Simulation summary

RhPtCu$_{2}$ intermetallic (space group P4/mmm)
functional: GGA-PBE
total magnetic moment per atom: 0.12 μ_B/atom

MoCrGe2S2 (space group P2/m)
functional: GGA-PBEsol
remark: not the ground state
total magnetic moment per atom: 0.16 μ_B/atom

Fe4C (space group Pm-3m), on the lattice of V4C
functional: GGA-PBEsol
total magnetic moment per atom: 2.00 μ_B/atom

MnCo$_{3}$ intermetallic (space group P4/mmm), (001) biaxial strain, ε = +2%
functional: GGA-PBEsol
total magnetic moment per atom: 2.09 μ_B/atom
experiment: unstrained Co0.75Mn0.25 (alloy, Fm-3m): saturation moment per atom 0.5 μB (magnetisation)

YFe$_{3}$ intermetallic (space group R-3m), +1.5% strain along [0001], no Poisson relaxation
functional: GGA-PBEsol
total magnetic moment per atom: 1.23 μ_B/atom
experiment: unstrained YFe3 (R-3m): net moment 1.22 μB/atom (at a low temperature)

lead manganese tin oxide PbMn$_{3}$SnO$_{9}$ (space group Cc)
functional: r²SCAN
total magnetic moment per atom: 0.50 μ_B/atom

gamma′-Ni3Al (space group Pm-3m), at 4 GPa
functional: DFT-LDA
remark: doubtful: the smearing may have much effect on the result
total magnetic moment per atom: 0.00 μ_B/atom
experiment: Ni3Al (Pm-3m) at ambient pressure: saturation moment per atom 0.0563 μB (magnetization measurement)

Fe$_{2}$Pt intermetallic (space group R32)
functional: WC
total magnetic moment per atom: 1.88 μ_B/atom

CoPtAgAl intermetallic (space group F-43m), with the lattice vectors of RuPtAgAl
functional: revPBE
total magnetic moment per atom: 0.35 μ_B/atom

ZrCrCo intermetallic (space group Amm2)
functional: GGA-PBE
total magnetic moment per atom: 0.05 μ_B/atom

CoPtCu (space group P3m1)
functional: GGA-PBE
total magnetic moment per atom: 0.63 μ_B/atom

Ni$_{2}$Ge$_{2}$O$_{7}$ (space group C2/m)
functional: PBE+U
total magnetic moment per atom: 0.18 μ_B/atom